According to PBEsol, the neutral Vac_In defect in cubic In4Sb3As (No. 215) (32-atom host supercell) (remark: doubtful: the moment doesn't fit the electron count, so bands are partly filled on this k-mesh) has a cell spin magnetic moment of 0.877 μ_B and a maximum spin magnetic moment on a single atom of 0.055 μ_B.

At the PET-MAD-S 1.6 (machine-learned potential) level, rhombohedral TlIn (10-10) (No. 166) (thickness t = 4.0 Å) shows an E_surf of 0.40 J/m².

According to r2SCAN, orthorhombic Ba3P4 (No. 43) has an a of 14.94 angstrom, a lattice parameter b of 18.33 angstrom, a lattice parameter c of 6.216 angstrom, a density of 4.183 g/cm³, a mean nearest-neighbor separation of 2.653 angstrom and a minimum nearest-neighbour distance of 2.230 angstrom. When Ba3P4 (Fdd2) is measured, a = 14.851, b = 18.236, c = 6.15 Å (diffraction, on the paper's own axes).

According to PET-OMat-S+D3(BJ) (machine-learned potential), a sheet of SiS2 (P42/nmc) (2 layers) has an energy of cleavage of 0.32 J/m².

At the PBEsol level, CuPt-ordered In2AsSb (R3m) shows an a of 4.459 angstrom and a lattice parameter c of 21.89 angstrom.

According to MACE-MPA-0 (machine-learned potential), HfO2 (Pca21) has an atomic volume of 11.2 Å3/atom. When HfO2 (P21/c) is measured, the volume is 11.53 Å³/atom (diffraction).

According to PBEsol, the Sb_Ge defect in rhombohedral Co3PdGeSi3 (No. 146) (1/4 substitution) has a N(E) within ~0.4 eV of EF of 0.406 states/eV per atom.

According to r2SCAN+D3(BJ)-ATM+SOC, beta-InSe has a theoretical bandgap energy of 0.86 eV. Experiment gives InSe (P63/mmc) a band gap of 1.34 eV (as the energy of the lowest free exciton, at 17 K, by optical absorption, on a single crystal).

According to PBE, ZnSnO3 (R32) has an a of 5.342 angstrom and a lattice parameter c of 14.41 angstrom.

At the PBEsol level, Cs2PdPt2Se4 (Fmmm) shows a theoretical bandgap energy of 0.76 eV.

According to PBEsol, monoclinic W2Cr5 (110) (No. 12) (thickness t = 4.0 Å) (remark: doubtful) has a workfunction of 4.49 eV.

According to BLYP, cubic ZnCdCr4S8 (No. 216) has a magnetic moment of 0.86 Bohr magnetons per atom.